Simulation summary

We ran PBEsol on Cs2CdSnBr5Cl (Amm2) (at 2 GPa) and found that its longest distance from Cl to its first shell of neighbours is 2.673 Å and its change in volume is -6.248 %.
When VCo2PdSi2 (P21/m) is calculated with SevenNet-l3i5 (machine-learned potential), the lowest optical phonon at the zone centre (negative if imaginary) is 102.2 cm⁻¹.
When Fe2Co2PtNi3 (P4mm) (-3% uniaxial strain along [001], other dimensions held) is calculated with MACE-MPA-0 (machine-learned potential), the energy relative to the unstrained cell is 8.905 meV/atom and the uniaxial stress, positive in tension is -8.316 GPa.
We ran PBE+D3(BJ) on Sn3GeSe8 (P2/m) and found that its volume is 24.7 Å³ per atom.
We ran PBEsol on Ag5PS4I2 (Amm2, orthorhombic) (+2% (001) biaxial strain, out-of-plane dimension fixed) and found that its mean distance to the nearest neighbour is 2.387 Å, its shortest distance from I to its first shell of neighbours is 2.846 Å and its longest distance from I to its first shell of neighbours is 3.164 Å.
As measured, CoCl2 (R-3m) has an optical gap of 3.35 eV (single crystal, charge-transfer absorption edge). When cobaltous chloride (C2/m, monoclinic) is calculated with HSEsol, the computed band gap is 3.85 eV.
When HfNb2Mo3N6 (P-6m2, hexagonal) (P-6m2 atomic arrangement with 33% mixed pairs) is calculated with PBEsol, the energy relative to the P3m1 order is 8.545 meV/atom.
When LiGa2 (Fm-3m) (on the lattice of AuGa2) is calculated with RPBE (remark: without LO-TO splitting), the top optical phonon is 332 cm⁻¹.
We ran PET-OMat-S (machine-learned potential) on InNbCS (R3m, rhombohedral) and found that its lowest optical phonon at the zone centre (negative if imaginary) is 55.33 cm⁻¹.
We ran PBEsol on B2 HgMn (under uniaxial strain of -1% in the [001] direction) and found that its net moment is 0.00 μB per atom.
We ran MACE-MPA-0 (machine-learned potential) on MoFeP2 (P-3m1) and found that its volume is 12.8 Å³ per atom.
We ran PBEsol on ZrWMo4N6 (P3m1, trigonal) and found that its computed band gap is 0.00 eV.